{"compound": "BaPbTiSnO6", "space_group": "Pmmm", "method": "GAM", "Debye temperature ΘD from the average sound velocity [K]": 457.7}
{"compound": "CoFe", "space_group": "P-6m2", "system": "nickel incorporated on the iron sublattice, 1 in 18", "method": "OFR2", "remark": "doubtful: it includes the strain energy of another functional's geometry", "energy of substitution [eV]": -0.6}
{"compound": "Nb3Mo4", "space_group": "R3m", "system": "neutral molybdenum antisite on the niobium site (site 3 of 3), 28-atom cell, Mo-rich", "method": "DFT (PBEsol)", "defect formation energy [eV]": -0.2}
{"compound": "As2Se3", "space_group": "C2/m", "method": "PET-OMat-S+D3(BJ) (machine-learned potential)", "formation enthalpy [eV atom⁻¹]": -0.1, "measured": "As2Se3 (phase not stated): formation enthalpy = -24.5 kcal/mol (298 K)"}
{"compound": "Ga4TeSeS2", "system": "neutral S-on-Se antisite in a sheet, 32-atom cell", "method": "r2SCAN meta-GGA", "remark": "doubtful", "ionization potential [eV]": 5.8}
{"compound": "HfNb2Mo3N6", "space_group": "P312", "system": "tantalum incorporated on the niobium sublattice (site 2 of 2), 1 in 6", "method": "LAK", "D(E) averaged from about 0.4 eV below to about 0.4 eV above EF [states/eV per atom]": 0.359}
{"compound": "TaMoS2Te2", "system": "tungsten incorporated on the tantalum sublattice in a sheet, 1 in 6", "method": "DFT (PBEsol)", "remark": "doubtful", "work function φ [eV]": 4.8}
{"compound": "Ti3NbGe5Si3", "space_group": "P2", "system": "bismuth incorporated on the germanium sublattice (next to 4 Ge, 1 Nb, 5 Si and 4 Ti), 1 in 15", "method": "DFT (PBEsol)", "energy of substitution [eV]": 1.9}
{"compound": "SrCu2SiS4 (100)", "space_group": "I-42m", "system": "15.3 Å film", "method": "HSE06 hybrid DFT", "calculated smallest direct gap [eV]": 2.527, "measured": "bulk SrCu2SiS4 (P31): smallest direct gap = 3.4 eV (powder, diffuse reflectance)"}
{"compound": "YCu3P2", "space_group": "P-3m1", "system": "zinc incorporated on the copper sublattice (7-fold site), 16.7% Zn", "method": "vdW-DF3-opt2", "D(E) averaged from about 0.4 eV below to about 0.4 eV above EF [states/eV per atom]": 0.245}
{"compound": "ScClI2", "space_group": "C2/m", "system": "free-standing 2D crystal, 2 layers", "method": "rVV10", "ionization potential [eV]": 6.4}
{"compound": "RbSbTe2", "space_group": "R-3m", "system": "selenium incorporated on the tellurium sublattice, 1 in 14", "method": "RS-DDH", "calculated maximum gap around the Fermi energy [eV]": 1.118, "calculated occupied-unoccupied gap [eV]": 1.118}